r2SCAN gives orthorhombic Eu2Pb intermetallic in Pnma a largest atomic moment of 7.06 μB, a magnetisation of 0.00 T, a size of the spin polarisation at Fermi level of 0.0 % and a lead of parallel spins over the best other order of -5 meV per magnetic atom.

HSE06's gap, shifted by Allen-Heine-Cardona theory (PBEsol) and a learned potential's expansion (of a structure that only it relaxed) gives hexagonal potassium barium antimonide KBaSb in P6_3/mmc a calculated band gap at 300 K of 0.83 eV.

PBE gives hexagonal LaZn5 intermetallic in P6/mmm a formation energy of -0.31 eV/atom. In the lab, it shows a formation enthalpy of -188 kJ/mol, or -0.325 eV per atom (give or take 0.039, at 298 K, by solution calorimetry in tin).

r2SCAN predicts that cubic sodium copper niobium oxide NaCu3Nb4O12 in Im-3 has a magnetic moment of 0.00 μB/atom.